{"compound": "orthorhombic Ir-Cu compound IrCu", "space_group": "Fddd", "method": "r2SCAN meta-GGA", "elastic Debye temperature [K]": 336.9}
{"compound": "tetragonal lanthanum vanadate", "space_group": "I41/a", "system": "neutral native oxygen interstitial, 48-atom cell, from the pure elements", "method": "DFT (PBEsol)", "formation energy [eV]": 1.28}
{"compound": "Fr2RbNbTe4", "space_group": "I-42m", "system": "(100) surface, 13.8 Å film", "method": "BEEF-vdW", "remark": "doubtful: it includes the strain energy of another functional's geometry", "surface energy [J/m²]": 0.18}
{"compound": "trigonal yttrium iridium oxide (YIr2O6)", "space_group": "P-31m", "system": "(11-20) facet, 7.8 Å film", "method": "r2SCAN meta-GGA", "remark": "not the ground state", "surface energy [J/m²]": 1.59}
{"compound": "tetragonal Mn-Fe-Ni compound Mn3FeNi2", "space_group": "P4/mmm", "method": "r2SCAN meta-GGA", "remark": "doubtful: it relaxed to a cell whose proportions differ from the given one's by over 8%", "computed band gap [eV]": 0.00}
{"compound": "In5Ga3As8", "space_group": "Pmm2", "system": "Sn substituting for As (site 1 of 6), 1 in 16", "method": "GAM", "remark": "doubtful: it includes the strain energy of another functional's geometry", "substitution energy [eV]": 1.34}
{"compound": "orthorhombic lanthanum copper sulfide (LaCuS2)", "space_group": "Pnma", "system": "(1 0 0) facet, 21.5 Å film", "method": "vdW-DF-C09", "computed band gap [eV]": 1.74}
{"compound": "monoclinic ordered Sn0.5Ge0.5S0.5Te0.5", "space_group": "Pm", "system": "2D sheet, 1 layer", "method": "DFT-LDA", "remark": "doubtful", "electron affinity [eV]": 4.34}
{"compound": "Ti5PdSb2", "space_group": "C2/c", "method": "r²SCAN+SOC", "density of states within about 0.4 eV of the Fermi level [states/eV per atom]": 1.115}
{"compound": "Pd", "space_group": "R-3m", "system": "(0001) surface, 13.6 Å film", "method": "r2SCAN meta-GGA", "work function [eV]": 5.24, "experiment": "Pd (Fm-3m): work function 4.99 eV (Richardson value, thermionic emission)"}
{"compound": "tetragonal Sc-Zr-Ru-Co compound ScZrRuCo(1 1 0) slab", "space_group": "P4mm", "system": "6.7 Å film", "method": "HSE06 hybrid DFT", "remark": "doubtful", "work function [eV]": 4.20}
{"compound": "ZnWO4", "space_group": "P2/c", "system": "Ni substituting for Zn, 1 in 4", "method": "r2SCAN meta-GGA", "net spin moment of the cell [μB]": 2, "largest spin moment on one atom [μB]": 1.683}
{"compound": "tetragonal tungsten ruthenium silicide (WRu3Si2)", "space_group": "P4/mmm", "system": "neutral interstitial nitrogen, 24-atom cell, from the pure elements", "method": "SCAN", "remark": "doubtful: it includes the strain energy of another functional's geometry", "formation energy [eV]": -0.44}
{"compound": "tetragonal Pb4GeTe5(1 1 0) slab", "space_group": "I4", "system": "14.2 Å film", "method": "DFT (PBEsol)", "ionization energy [eV]": 4.52}
{"compound": "AgInGa4Te8", "space_group": "C2", "system": "Cd substituting for Ga (site 2 of 3), 12.5% Cd", "method": "r2SCAN meta-GGA", "lattice constant a [Å]": 8.782, "lattice constant b [Å]": 12.00, "lattice constant c [Å]": 8.693, "mean distance from the doped site to its 4 nearest neighbours [Å]": 2.810, "change in volume per atom [%]": 0.887}
{"compound": "Ni3Sn-type AlLa3", "method": "SevenNet-0 (machine-learned potential)", "volume [Å³ per atom]": 30.9}
{"compound": "orthorhombic Ga2Na2GeSe6", "space_group": "Fdd2", "system": "substitutional aluminum on the germanium site, 1 in 4", "method": "r2SCAN meta-GGA", "lattice constant a [Å]": 13.17, "lattice constant b [Å]": 23.96, "lattice constant c [Å]": 7.613, "mean distance from the doped site to its 4 nearest neighbours [Å]": 2.384, "change in volume per atom [%]": -0.377}
{"compound": "WP2", "space_group": "Cmc21", "method": "r2SCAN meta-GGA", "lattice constant a [Å]": 3.184, "lattice constant b [Å]": 11.17, "lattice constant c [Å]": 4.990, "experiment": "a = 3.164, c = 4.98 Å (orthorhombic Cmc2_1, powder X-ray diffraction, on the paper's own axes)"}
{"compound": "monoclinic SnHgCu2SSe3", "space_group": "Cm", "system": "substitutional chlorine on the selenium site (site 1 of 2), 1 in 12", "method": "DFT-LDA", "remark": "doubtful: it includes the strain energy of another functional's geometry", "substitution energy [eV]": -0.03}
{"compound": "tetragonal strontium niobium oxide (SrNb5O8)", "space_group": "P4/m", "system": "substitutional zirconium on the niobium site (4-fold site), 1 in 10", "method": "r2SCAN meta-GGA", "substitution energy [eV]": 0.14}
{"compound": "rhombohedral gallium aluminum nitride (Ga6AlN7)", "space_group": "R3m", "system": "substitutional silicon on the nitrogen site (site 1 of 7), 4.76% Si", "method": "HSE06 hybrid DFT", "remark": "doubtful: a missing or small moment may come from starting with too little spin, or none", "computed widest gap near the Fermi level [eV]": 1.307}
{"compound": "rhombohedral Sc-Au-Zn-Ga compound Sc2Au4ZnGa(10-10) slab", "space_group": "R-3m", "system": "4.0 Å film", "method": "r²SCAN+SOC", "remark": "doubtful: it includes the strain energy of another functional's geometry", "surface energy [J/m²]": 1.19}
{"compound": "PbFCl-type BaFI(1 0 0) slab", "system": "9.2 Å film", "method": "DFT (PBEsol)", "ionization energy [eV]": 5.22}
{"compound": "FeSi-type ruthenium monosilicide", "system": "substitutional iridium on the ruthenium site, 25% Ir", "method": "mBJ", "remark": "doubtful: the moment doesn't fit the electron count, so bands are partly filled on this k-mesh", "computed gap between filled and empty levels [eV]": 0.000}